Calculated properties

We ran PET-OMat-S (machine-learned potential) on InGa₂AlSb₄ in Pmm2, No. 25 (pressure: 2 GPa) (remark: without LO-TO splitting) and found that its highest zone-center phonon frequency is 326 cm-1. When Mg2PtZn in P4/mmm is calculated with SevenNet-l3i5 (machine-learned potential) (remark: doubtful: it relaxed to a cell whose proportions differ from the given one's by over 8%; without LO-TO splitting), the highest zone-center phonon frequency is 320 cm-1. We ran SevenNet-l3i5 (machine-learned potential) on CaSnHf₂O₆ in P4/mmm, No. 123 (remark: without LO-TO splitting) and found that its highest zone-center phonon frequency is 764 cm-1. When α-CsPbI3 in Pm-3m is calculated with PET-OMAD-S+D3(BJ) (machine-learned potential) (remark: without LO-TO splitting), the highest zone-center phonon frequency is 97 cm-1. When B₂NAs in R3m, No. 160 (cell parameters taken from B₂NP) is calculated with MACE-MPA-0 (machine-learned potential) (remark: without LO-TO splitting), the highest zone-center phonon frequency is 1106 cm-1. When InP is calculated with PET-OMat-S (machine-learned potential) (remark: without LO-TO splitting), the highest zone-center phonon frequency is 284 cm-1. Experiment gives it a highest zone-centre phonon of 304 cm⁻¹ (at room temperature, by Raman scattering, on a single crystal). When FeCo₃ in Pm3̄m, No. 221 is calculated with PET-OMat-S (machine-learned potential) (remark: without LO-TO splitting), the highest zone-center phonon frequency is 284 cm-1. We ran MACE-MPA-0 (machine-learned potential) on Sr₂ZrTiO₆ in Amm2, No. 38 (remark: without LO-TO splitting) and found that its highest zone-center phonon frequency is 769 cm-1. When ScGaAl₂N₄ in Pm, No. 6 (+2.25% [010] uniaxial strain) is calculated with DFT-PBEsol (remark: without LO-TO splitting), the highest zone-center phonon frequency is 732 cm-1. When Cd2BeSe3 in P3m1 is calculated with DFT-PBEsol (remark: without LO-TO splitting), the highest zone-center phonon frequency is 519 cm-1. When Al₂TeSe in R3m, No. 160 is calculated with PET-OMat-S+D3(BJ) (machine-learned potential) (remark: without LO-TO splitting), the highest zone-center phonon frequency is 443 cm-1. When a 2D sheet of PtTe₂ (biaxially strained in plane by +1%) is calculated with optB88-vdW (remark: without LO-TO splitting), the highest zone-center phonon frequency is 171 cm-1. We ran DFT-PBE on GeTiO₄ in Cmmm, No. 65 (remark: without LO-TO splitting) and found that its highest zone-center phonon frequency is 773 cm-1. We ran DFT-PBEsol on LaSO in Cmce, No. 64 (+1.5% [100] uniaxial strain) (remark: without LO-TO splitting) and found that its highest zone-center phonon frequency is 502 cm-1. Experimentally, unstrained LaSO (Cmce) has a highest zone-centre phonon of 498 cm⁻¹ (powder, Raman). We ran rev-vdW-DF2 on SrCaAsBr in Pmm2, No. 25 (cell parameters taken from SrCaAsI) (remark: without LO-TO splitting) and found that its highest zone-center phonon frequency is 214 cm-1. We ran PET-OMat-S (machine-learned potential) on a 2D sheet of InGaTe₂ (remark: without LO-TO splitting) and found that its highest zone-center phonon frequency is 231 cm-1.